{"formula": "Cd5ZnTe4Se2", "sg": "Cm, No. 8", "xc": "PET-OMat-S (machine-learned potential)", "G_VRH [GPa]": 14.64, "Young's modulus (Voigt–Reuss–Hill average) [GPa]": 38.93, "Γ-point frequency of the computational cell's topmost phonon branch [cm⁻¹]": 179.0, "ν (Hill average)": 0.329, "longitudinal sound velocity v_l (polycrystalline) [km s⁻¹]": 3.251, "v_t (polycrystal) [km s⁻¹]": 1.640}
{"formula": "VGe", "sg": "P213, No. 198", "xc": "TM", "cell volume per atom [Å³/atom]": 14.0}
{"formula": "Cs2NaRhF6", "sg": "Fm-3m, No. 225", "xc": "CHGNet 0.3.0 (machine-learned potential)", "cell volume per atom [Å³/atom]": 17.5}
{"formula": "Cu2CdSiS4", "sg": "Pmn21, No. 31", "case": "under 10 GPa pressure", "xc": "HSE06", "theoretical bandgap energy [eV]": 2.72, "experiment": "Cu2CdSiS4 (orthorhombic, Pmn21) at ambient pressure: band gap = 2.45 eV"}
{"formula": "LaMnGa", "sg": "P4/nmm, No. 129", "xc": "r2SCAN", "remark": "not the ground state", "density of electronic states g(E) within roughly 0.2 eV on either side of the Fermi level [states/eV per atom]": 0.636, "spin polarization ratio near the Fermi energy [%]": -14.49, "largest on-site spin moment [μ_B]": 4.040}
{"formula": "BaZnBO3F", "sg": "P-6", "case": "+2% biaxial strain in the (11-20) plane", "xc": "PBEsol", "theoretical bandgap energy [eV]": 3.60, "experiment": "unstrained BaZnBO3F (P-6): optical gap = 5.56 eV (UV cut-off)"}
{"formula": "Li5Br4F", "sg": "R-3m, No. 166", "xc": "LAK", "electron effective mass m* [m0]": 0.79}
{"formula": "InPOTeSe2", "sg": "P1, No. 1", "xc": "PBEsol", "v_t (polycrystal) [km s⁻¹]": 1.477, "Debye temperature from elastic constants [K]": 164.5}
{"formula": "Sr2Fe2OS2Br2", "sg": "I4/mmm", "xc": "r2SCAN", "theoretical bandgap energy [eV]": 0.00}
{"formula": "La2RhGa", "sg": "Amm2, No. 38", "xc": "SevenNet-l3i5 (machine-learned potential)", "remark": "doubtful: it relaxed to a cell whose proportions differ from the given one's by over 8%", "cell volume per atom [Å³/atom]": 25.9}
{"formula": "ScTi2N", "sg": "Cmmm, No. 65", "xc": "LDA", "cell volume per atom [Å³/atom]": 14.2}
{"formula": "ScPdCuGe2", "sg": "I-4m2, No. 119", "case": "-3.6% equibiaxial strain in (001), other strain components zero", "xc": "SevenNet-l3i5 (machine-learned potential)", "softest optical mode frequency at q = 0 (negative if unstable) [cm⁻¹]": 77.37}
{"formula": "CaLa2Se3", "sg": "P-3m1", "xc": "r2SCAN", "basal-plane ρ_e-ph at room temperature [uOhm cm]": 35.28, "phonon-induced electrical resistivity in the c direction at room temperature [uOhm cm]": 173.0, "electron-phonon coupling strength λ": 0.342, "electron mean free path (EMFP) at room temperature [nm]": 5.771}
{"formula": "Ba2ZrTiO6", "sg": "Fm-3m, No. 225", "xc": "r2SCAN", "Γ-point frequency of the computational cell's topmost phonon branch [cm⁻¹]": 779.8}
{"formula": "K2Li4BiAs", "sg": "Pmm2", "xc": "PBEsol+D3", "Γ-point frequency of the computational cell's topmost phonon branch [cm⁻¹]": 434.6, "E_mix (ref. KLi2As and KLi2Bi, both Pmmn) [meV/atom]": 13.03}
{"formula": "InGa3AsSb3", "sg": "R3m, No. 160", "xc": "r²SCAN+SOC", "cell volume per atom [Å³/atom]": 28.9}